Simulation summary

Crystal; Symmetry; Case; measured; Functional; Remark; Result
Pd5B2; C2/c; -; -; DFT-r2SCAN; -; "shear modulus 55 GPa; Young's modulus 151 GPa"
CuCdAuSiSe2S2; P21; -; -; DFT-r2SCAN; -; net moment 0.00 μB per atom
monoclinic Be8 N1 Sb15 Si8; C2, monoclinic; -; -; HSEsol; -; net moment 0.00 μB per atom
rhombohedral Au1 P1 Si1 (01-15); R3m, rhombohedral; -; -; r2SCAN+rVV10; may be polar; surface energy 1.09 J/m²
α-Sn2P2O7; P21/c; -; -; DFT-HSE06; -; computed band gap 4.73 eV
cubic Ga1 S27 Zn26; F-43m, cubic; -; -; DFT-PBEsol; -; "density 4.18 g/cm³; energy above competing phases 25 meV/atom; states at Fermi level 0.09 per eV per atom"
cubic Cd1 Mg3 Te4; P-43m, cubic; point defect O_i; -; r2SCAN+rVV10, against HSE06's band edges; -; "defect's donor level, below the conduction-band bottom 2.57 eV; defect's acceptor level, above the valence-band top 1.30 eV; defect's deepest level, from the nearer band edge 1.30 eV"
Ag2GeTe2S; Cmc21; -; -; r2SCAN+rVV10; -; "density 5.82 g/cm³; energy above competing phases 59 meV/atom; cohesive energy 3.17 eV/atom"
TaVO5; P4/n; -; -; DFT-r2SCAN; -; "density 5.70 g/cm³; energy above competing phases 26 meV/atom; cohesive energy 6.64 eV/atom"
orthorhombic Al1 Fe14 Ga1; Cmmm, orthorhombic; -; -; DFT-r2SCAN; -; net moment 2.25 μB per atom
cubic Ti2C; -; -; -; DFT-r2SCAN; -; "surface energy of the lowest termination of the easiest face at the C-rich limit 2.31 J/m²; work function of the lowest termination of the easiest face at the C-rich limit 4.66 eV"
monoclinic O8 Tl1 W2 Y1; C2/c, monoclinic; -; -; DD-r2SCANH with spin-orbit coupling; -; excess of the least direct gap over the band gap by DD-r2SCANH 0.09 eV
monoclinic As2 Ba1 Ga2; P2_1/c, monoclinic; -; -; G0W0@r2SCAN (with r2SCAN's spin-orbit coupling added); -; "computed least direct gap by G0W0 with spin-orbit coupling 1.97 eV; computed excess of the least direct gap over the band gap by G0W0 with spin-orbit coupling 0.12 eV"
Li2HfO3; C2/c; -; Li2HfO3 (Cc): density 6.54 g/cm³ (directly measured, not X-ray density); DFT-r2SCAN; -; "density 6.70 g/cm³; energy above competing phases -23 meV/atom; cohesive energy 6.01 eV/atom"
monoclinic Ba24 Fe1 O40 Sn7; C2, monoclinic; -; -; r2SCANh; -; "density 5.89 g/cm³; energy above competing phases 83 meV/atom"
rhombohedral S2 Se3 Y6; R-3m, rhombohedral; -; -; DFT-r2SCAN; -; volume 24.1 Å³ per atom
tetragonal Bi8 Hf1 Lu7 O32; I4, tetragonal; -; -; DFT-r2SCAN; -; energy of formation -2.20 eV per atom
rhombohedral La2 N1 (0001); R-3m, rhombohedral; -; -; r2SCAN+rVV10; -; surface energy 0.72 J/m²
orthorhombic Er1 Fe1 Ru1; Imma, orthorhombic; -; -; DFT-r2SCAN; 4f levels left out; computed band gap 0.00 eV
triclinic K3 Se5; P1, triclinic; -; -; r2SCAN+rVV10; -; volume 31.6 Å³ per atom
Mg2Si; Fm-3m; -; electronic permittivity 13.3 (300 K, quoted from Madelung's handbook); DFT-r2SCAN; -; electronic permittivity by r2SCAN 12.77
tetragonal Al1 Ga1 Sb2; I-42d, tetragonal; -; -; DFT-r2SCAN; -; computed least direct gap 1.20 eV
trigonal F6 Li2 Tc1; P-31m, trigonal; -; -; r2SCAN+rVV10; -; bulk modulus 72 GPa
orthorhombic Pb4 Pt1; Ccce, orthorhombic; -; -; DFT-r2SCAN; -; energy of formation -0.17 eV per atom
orthorhombic Ba2 In1 Se5 Y1; Cmc2_1, orthorhombic; -; -; r2SCAN+rVV10; -; "density 5.40 g/cm³; energy above competing phases -8 meV/atom; cohesive energy 4.70 eV/atom"
orthorhombic Cu6 In6 Y1; Immm, orthorhombic; -; -; RPBE; −1.19 eV on another face; adsorption energy of COOH by RPBE -0.51 eV
tetragonal Fe3 Ga1 Li4 O8; P-4m2, tetragonal; elements: Fe and Li; -; r2SCAN+U+rVV10; -; energy of the cheapest swap of Fe and Li 0.86 eV
cubic Mg32 Se31; Pm-3m, cubic; no spin; -; r2SCAN+rVV10; -; "density 4.16 g/cm³; cohesive energy 3.68 eV/atom"
monoclinic Ir2 Pb1 Tb2; C2/c, monoclinic; point defect V_Tb⁰, Tb-rich; -; DFT-r2SCAN; -; defect formation energy 3.33 eV
orthorhombic Ga3 Ni4 Y2 (110); Cmce, orthorhombic; no spin; -; DFT-r2SCAN; -; surface energy 1.44 J/m²
tetragonal Li1 Pm1 Sb2; P4/nmm, tetragonal; -; -; r2SCAN+rVV10; -; energy of formation -1.00 eV per atom
triclinic Al7 Bi1 Ga24 N32; P1, triclinic; no spin; -; r2SCANh; -; density 5.78 g/cm³